AlSc4BN6 (P3m1) / PET-OMat-S (machine-learned potential) / lowest Γ-point phonon frequency excluding acoustic modes (imaginary reported as negative): -298.6 1/cm
InSbSe3 (R3m), biaxial ε_∥ = +1.5%, (0001) plane / r²SCAN+D3(BJ) / reciprocal of the direction-averaged inverse hole effective mass: 0.519 m₀ / total energy per atom referenced to zero strain: 3.737 meV atom⁻¹ / ⟨σ_∥⟩ (tension positive): 1.496 GPa
SnNiCuAg (Pmm2), +3% strain applied along the [001] axis / GGA-PBE / maximum distance from Cu to its first-shell neighbors: 3.129 Å / mean strain normal to the load axis: -0.959 %
CdPbS2 (P3m1), at 0.5 GPa / HSE / calculated minimum direct band gap: 2.603 eV
Al8As7Bi (Pmm2) / GFN1-xTB (tight binding) / cell volume per atom: 23 Å3/atom
WS2, sheet, +3% biaxial strain in its plane / DFT-LDA / lowest Γ-point phonon frequency excluding acoustic modes (imaginary reported as negative): 291.5 1/cm
L12 Cu3Au (Pm-3m), at 4 GPa / r²SCAN / cell volume per atom: 13 Å3/atom; vs measured: Cu3Au (Pm-3m) at ambient pressure: volume = 13.08 Å³/atom (diffraction)
TlCsP2S6 (Imm2), biaxial ε_∥ = -2.4%, (100) plane / GGA-PBEsol / maximum distance from S to its first-shell neighbors: 2.143 Å / strain along the (100) plane normal: 0.798 %
NaSrP (P-62m), -1% biaxial strain in the (0001) plane / PET-MAD-S 1.6 (machine-learned potential) (remark: without LO-TO splitting) / maximum zone-center phonon frequency (no LO-TO splitting): 257 1/cm
MoWS4 (P-6m2) / DFT-LDA / cell volume per atom: 17 Å3/atom
CaH2 (P42/mnm), at 16 GPa / GGA-PBEsol (remark: without LO-TO splitting) / maximum zone-center phonon frequency (no LO-TO splitting): 1585 1/cm
Al5Ag3 (P4/mmm), biaxial ε_∥ = +1%, (001) plane / r²SCAN / lattice parameter a: 4.088 Å / cell parameter along the c axis: 8.025 Å / density: 5.676 g/cm3 / average nearest-neighbour interatomic distance: 2.861 Å / shortest center-to-vertex distance in the Al coordination polyhedron: 2.858 Å / maximum distance from Al to its first-shell neighbors: 2.891 Å
NbHfCN (P4/mmm) / GGA-PBEsol / ΔH_f: -1.3 eV atom⁻¹
RbCsCl8 (Pc), biaxial ε_∥ = -1.5%, (100) plane / GGA-PBE (remark: doubtful) / cell volume per atom: 34 Å3/atom
AlGaIn2As4 (Pmm2), biaxial ε_∥ = +1.5%, (100) plane / GGA-PBE / total energy per atom referenced to zero strain: 3.681 meV atom⁻¹ / ⟨σ_∥⟩ (tension positive): 1.563 GPa
GeInSbTe4, ultrathin sheet, using the GeBiSbTe4 cell parameters / GGA-PBEsol (remark: doubtful) / EA: 5.1 eV